First-principles data

compound & symmetry & case & functional & result & experiment \\
\hline
WMo$_{6}$C$_{7}$ & P$\bar{6}$m2, no. 187 & at 6 GPa & GGA-PBEsol & length of lattice vector a 2.874 angstrom; cell parameter along the c axis 19.58 angstrom; ρ$_{calc}$ 10.00 g/cm³; mean nearest-neighbour distance 2.169 angstrom; shortest C nearest-neighbour distance 2.168 angstrom; first-shell C bond distance (max.) 2.176 angstrom & - \\
TiPtSi$_{2}$ & Pmmm, no. 47 & - & GGA-PBEsol & length of lattice vector a 3.487 angstrom; lattice constant b 3.864 angstrom; cell parameter along the c axis 4.153 angstrom; ρ$_{calc}$ 8.877 g/cm³; mean nearest-neighbour distance 2.602 angstrom & - \\
ReSTe & P-6m2 & - & PBE+D3(BJ) & length of lattice vector a 3.305 angstrom; cell parameter along the c axis 12.71 angstrom; ρ$_{calc}$ 9.555 g/cm³; mean nearest-neighbour distance 2.551 angstrom & - \\
ordered TlGaS$_{0.5}$Se$_{1.5}$ & P3m1, no. 156 & at 1.5 GPa & PBE+D3(BJ) & length of lattice vector a 3.871 angstrom; cell parameter along the c axis 15.68 angstrom; ρ$_{calc}$ 6.667 g/cm³; mean nearest-neighbour distance 2.555 angstrom; shortest Ga nearest-neighbour distance 2.502 angstrom; first-shell Ga bond distance (max.) 2.611 angstrom & - \\
tetragonal PbWO$_{4}$ & - & - & GGA-PBEsol & length of lattice vector a 5.457 angstrom; cell parameter along the c axis 11.94 angstrom; ρ$_{calc}$ 8.502 g/cm³; mean nearest-neighbour distance 1.925 angstrom & a = 5.45, c = 12.03 Å (H0_4), density 8.28 g/cm³ (tetragonal) \\
TiTaW2N4 & P3m1 & at 4.5 GPa & GGA-PBE & length of lattice vector a 3.050 angstrom; cell parameter along the c axis 12.01 angstrom; ρ$_{calc}$ 11.19 g/cm³; mean nearest-neighbour distance 1.952 angstrom; shortest Ta nearest-neighbour distance 1.985 angstrom; first-shell Ta bond distance (max.) 2.101 angstrom & - \\
ordered NiGe$_{0.5}$Si$_{0.5}$ & P2$_{1}$, no. 4 & +1.2% (001) biaxial strain & GGA-PBEsol & length of lattice vector a 4.641 angstrom; lattice constant b 4.580 angstrom; cell parameter along the c axis 4.523 angstrom; ρ$_{calc}$ 7.537 g/cm³; mean nearest-neighbour distance 2.372 angstrom; shortest Si nearest-neighbour distance 2.342 angstrom & - \\
ScPbPBr$_{2}$ & P$\bar{6}$m2, no. 187 & at 3 GPa & r2SCAN+rVV10 & length of lattice vector a 4.163 angstrom; cell parameter along the c axis 10.64 angstrom; ρ$_{calc}$ 4.605 g/cm³; mean nearest-neighbour distance 2.784 angstrom; shortest P nearest-neighbour distance 2.404 angstrom; first-shell P bond distance (max.) 2.404 angstrom & - \\
CaPtCdSn & Amm2, no. 38 & -3% (010) biaxial strain & GGA-PBEsol & length of lattice vector a 7.534 angstrom; lattice constant b 4.489 angstrom; cell parameter along the c axis 10.02 angstrom; ρ$_{calc}$ 9.143 g/cm³; mean nearest-neighbour distance 2.758 angstrom; shortest Sn nearest-neighbour distance 2.664 angstrom & - \\
ordered Rb$_{0.5}$Li$_{0.5}$Te & P6$_{3}$/mmc, no. 194 & at 1.5 GPa & GGA-PBEsol & length of lattice vector a 4.724 angstrom; cell parameter along the c axis 13.95 angstrom; ρ$_{calc}$ 4.282 g/cm³; mean nearest-neighbour distance 2.995 angstrom; average nearest-neighbor distance at the 6-coordinate Rb site 3.454 angstrom & - \\
MoCoSi & P-62m & - & GGA-PBE & length of lattice vector a 6.031 angstrom; cell parameter along the c axis 3.625 angstrom; ρ$_{calc}$ 7.984 g/cm³; mean nearest-neighbour distance 2.379 angstrom; shortest Mo nearest-neighbour distance 2.508 angstrom; first-shell Mo bond distance (max.) 3.141 angstrom & - \\
SnMgO2 & P4mm & - & rev-vdW-DF2 & length of lattice vector a 3.868 angstrom; cell parameter along the c axis 4.799 angstrom; ρ$_{calc}$ 4.047 g/cm³; mean nearest-neighbour distance 2.056 angstrom & - \\
Ag8Cu7Al & P3m1 & +0.75% uniaxial strain along [11-20] & GGA-PBE & length of lattice vector a 2.815 angstrom; cell parameter along the c axis 35.51 angstrom; ρ$_{calc}$ 9.040 g/cm³; mean nearest-neighbour distance 2.688 angstrom; shortest Al nearest-neighbour distance 2.551 angstrom; first-shell Al bond distance (max.) 2.840 angstrom & - \\
Au3In & Pmmn & - & r²SCAN & length of lattice vector a 4.731 angstrom; lattice constant b 6.030 angstrom; cell parameter along the c axis 5.174 angstrom; ρ$_{calc}$ 15.88 g/cm³; mean nearest-neighbour distance 2.917 angstrom & a = 4.746, b = 5.864, c = 5.168 Å (diffraction, on the paper's own axes) \\
SrPbTi$_{2}$O$_{6}$ & P4mm, no. 99 & - & GGA-PBE & length of lattice vector a 5.530 angstrom; cell parameter along the c axis 4.223 angstrom; ρ$_{calc}$ 6.256 g/cm³; mean nearest-neighbour distance 2.024 angstrom; shortest Ti nearest-neighbour distance 1.792 angstrom; first-shell Ti bond distance (max.) 1.980 angstrom & - \\
YGaN$_{2}$ & P$\bar{4}$m2, no. 115 & +1.5% uniaxial strain parallel to [001] & GGA-PBE & length of lattice vector a 3.480 angstrom; cell parameter along the c axis 4.955 angstrom; ρ$_{calc}$ 5.165 g/cm³; mean nearest-neighbour distance 2.093 angstrom; shortest Ga nearest-neighbour distance 2.045 angstrom; first-shell Ga bond distance (max.) 2.045 angstrom & - \\
VWC$_{2}$ & Pmm2, no. 25 & -4.5% (001) biaxial strain & r²SCAN & length of lattice vector a 2.641 angstrom; lattice constant b 2.745 angstrom; cell parameter along the c axis 5.125 angstrom; ρ$_{calc}$ 11.57 g/cm³; mean nearest-neighbour distance 2.097 angstrom; shortest W nearest-neighbour distance 2.130 angstrom & - \\
CaSnO$_{2}$I$_{2}$ & P4mm, no. 99 & at 2 GPa & PBE+D3(BJ) & length of lattice vector a 3.807 angstrom; cell parameter along the c axis 8.811 angstrom; ρ$_{calc}$ 5.780 g/cm³; mean nearest-neighbour distance 2.539 angstrom; average nearest-neighbor distance at the 4-coordinate Sn site 2.105 angstrom & - \\
Bi$_{2}$ScIn$_{3}$Sb$_{2}$Te$_{12}$ & - & 2D sheet & GGA-PBE & length of lattice vector a 8.657 angstrom; lattice constant b 14.97 angstrom; mean nearest-neighbour distance 2.963 angstrom; thickness d from the bottommost to the topmost atom 7.316 angstrom; shortest In nearest-neighbour distance 2.909 angstrom; first-shell In bond distance (max.) 3.280 angstrom & - \\
GeMo2SnTe6 & R3 & - & rev-vdW-DF2 & length of lattice vector a 7.228 angstrom; cell parameter along the c axis 19.23 angstrom; ρ$_{calc}$ 6.580 g/cm³; mean nearest-neighbour distance 2.765 angstrom; shortest Sn nearest-neighbour distance 3.024 angstrom; first-shell Sn bond distance (max.) 3.707 angstrom & - \\
AgFe2F7 & C2/c & - & PBE+U & length of lattice vector a 19.70 angstrom; lattice constant b 5.205 angstrom; cell parameter along the c axis 5.537 angstrom; interaxial angle β in the conventional cell 94.80 deg & - \\
CaPbTi$_{2}$O$_{6}$ & P4mm, no. 99 & - & GGA-PBE & length of lattice vector a 5.382 angstrom; cell parameter along the c axis 4.630 angstrom; ρ$_{calc}$ 5.435 g/cm³; mean nearest-neighbour distance 1.979 angstrom & - \\
CoNiCu$_{2}$ & Pmm2, no. 25 & +1.5% uniaxial strain parallel to [001] & GGA-PBE & length of lattice vector a 2.479 angstrom; lattice constant b 4.211 angstrom; cell parameter along the c axis 4.428 angstrom; ρ$_{calc}$ 8.792 g/cm³; mean nearest-neighbour distance 2.479 angstrom; shortest Co nearest-neighbour distance 2.479 angstrom & - \\
NaSrTa$_{2}$O$_{6}$ & Cmmm, no. 65 & +1% (001) biaxial strain & DFT-LDA & length of lattice vector a 7.914 angstrom; lattice constant b 7.937 angstrom; cell parameter along the c axis 3.967 angstrom; ρ$_{calc}$ 7.577 g/cm³; mean nearest-neighbour distance 2.121 angstrom; shortest O nearest-neighbour distance 1.984 angstrom & - \\